{"formula": "BaIrSnO6", "sg": "P312", "xc": "SevenNet-l3i5 (machine-learned potential)", "remark": "without LO-TO splitting", "highest Γ-point phonon frequency [cm⁻¹]": 644}
{"formula": "EuAgSF", "sg": "P4/nmm", "xc": "SevenNet-0 (machine-learned potential)", "formation energy per atom [eV/atom]": -1.98}
{"formula": "niobium(IV) carbide (NbC)", "sg": "P-6m2", "xc": "r2SCAN meta-GGA", "volume per atom [Å^3/atom]": 11.6, "expt.": "NbC (Fm-3m): volume 11.16 Å³/atom (diffraction)"}
{"formula": "Li2CdSiS2Se2", "sg": "Cc", "case": "+1.5% biaxial strain in the (001) plane, other dimensions held", "xc": "DFT (PBEsol)", "effective mass of electrons [m₀]": 0.22}